C$_{18}$H$_{10}$Cl$_{2}$O$_{2}$S$_{2}$ (P$\bar{1}$), -3.6% uniaxial strain along [100] | HISS (remark: doubtful) | hole mass (harmonic mean over directions) 6.096 m_e
iron monoaluminide (Pm$\bar{3}$m), +3% shear strain between [001] and [110] | r2SCAN+SOC | density of states within about 0.2 eV of the Fermi level 1.002 states/eV per atom | largest spin moment on one atom 0.905 μB | largest orbital moment on one atom, in size 0.047 μB; vs measured: unstrained FeAl (Pm-3m): ordered moment = 0 μB (for Fe)
Fe1 Ni1 Ta3 (Cmme) | HSE06 hybrid DFT | density of states within about 0.4 eV of the Fermi level 0.600 states/eV per atom | spin polarisation near the Fermi level -12.23 % | largest spin moment on one atom 2.842 μB
Ag1 Fe2 Sb1 Te4 (Aem2) | DFT (PBEsol) | longest distance from Fe to its first shell of neighbours 2.541 Å
VBr2Cl (Ama2) | HSE06 hybrid DFT | largest spin moment on one atom 1.862 μB
Pd3 Sc2 Y1 (P4/mmm), +0.8% biaxial strain in the (001) plane | r2SCAN meta-GGA | lattice constant a 3.370 Å | lattice constant c 10.16 Å | density 7.167 g/cm³ | mean distance to the nearest neighbour 2.878 Å | shortest distance from Pd to its first shell of neighbours 2.830 Å | longest distance from Pd to its first shell of neighbours 3.370 Å
Al2 Hf1 Mg1 O6 (R3) | DFT (PBEsol) | energy of formation -3.18 eV/atom
C$_{3}$H$_{20}$N$_{4}$O$_{10}$ (Fmm2), at 3 GPa | DD-RSH-CAM | theoretical band gap 10.16 eV